Computed values

zincblende zinc(II) sulfide | PET-OMat-S (machine-learned potential) (remark: without LO-TO splitting) | highest zone-center phonon frequency: 260 cm⁻¹ [lab value: highest zone-centre phonon 277.5 cm⁻¹ (16 K, Raman scattering)]
PbCdCoFe in P4mm | SevenNet-l3i5 (machine-learned potential) | lowest optical phonon at the zone centre (negative if imaginary): 75.88 cm⁻¹